Calculated properties

G0W0 from r2SCAN predicts that Mg2Al2Po5 (#164) has a calculated band gap by G0W0 of 0.43 eV. As measured, Sr2Ge (Pnma) has a volume of 33.67 Å³/atom (diffraction). HSE06+D3 predicts that distrontium germanide (#62) has a volume of 31.6 Å³ per atom. G0W0 from r2SCAN (with r2SCAN's spin-orbit coupling added) predicts that the lithium calcium bromide LiCaBr3 (#11) has a calculated least direct gap by G0W0 with spin-orbit coupling of 7.39 eV and a calculated excess of the least direct gap over the band gap by G0W0 with spin-orbit coupling of 0.00 eV. r2SCAN meta-GGA gives intermetallic RhPt7 (#225) a volume of 15.2 Å³ per atom. r2SCAN+rVV10 predicts that the bismuth selenide Bi2Se (#164) has a shear modulus of 19 GPa and a Young's modulus of 50 GPa. r2SCAN meta-GGA predicts that the strontium antimonide Sr11Sb10 (#71) has a bulk modulus of 36 GPa. r2SCAN meta-GGA gives YTa(AsO4)2(SO4) (#9) a shear modulus of 21 GPa and a Young's modulus of 56 GPa. a hybrid's calculation of manganese's light (HSE06 ΔSCF on r2SCAN+U's structure, scaled to measurement) gives CaGeF6 (#225) an energy of Mn²⁺'s emission of 2.554 eV. r2SCAN meta-GGA gives intermetallic Mn3Co4Ga (#139) an elongation of the equilibrium shape of 1, a flatness of the equilibrium shape of 1.02, a mean surface energy of the equilibrium shape of 2.189 J/m², a formation energy of a 5 nm particle of 0.034 eV per atom and a sphericity of the equilibrium shape of 0.96. DFT-LDA predicts that the vanadium gallium carbide V4GaC3 (#194) has a calculated band gap of 0.00 eV. r2SCAN+rVV10 gives Hf3InN (Cmcm) a net magnetic moment of 0.00 μB per atom. HSE06 hybrid DFT predicts that La12Ga20O47Te (P1) has a calculated band gap of 3.16 eV. r2SCAN meta-GGA predicts that the scandium neptunium oxide Sc2NpO6 (#136) has a largest atomic moment of 1.02 μB, a magnetisation of 0.00 T and a lead of parallel spins over the best other order of -1 meV per magnetic atom. r2SCAN meta-GGA gives the (311) surface of TiSi26C27 (F-43m) (remark: may be polar) a surface energy of 3.77 J/m². r2SCAN+rVV10 gives ordered CuGa0.5Al0.5Te2 (#82) a density of 5.64 g/cm³, an energy above competing phases of 1 meV/atom and a cohesive energy of 3.47 eV/atom. DD-r2SCANH with spin-orbit coupling predicts that defect chalcopyrite CdAl2Te4 (I-4) has a calculated band gap of 2.65 eV.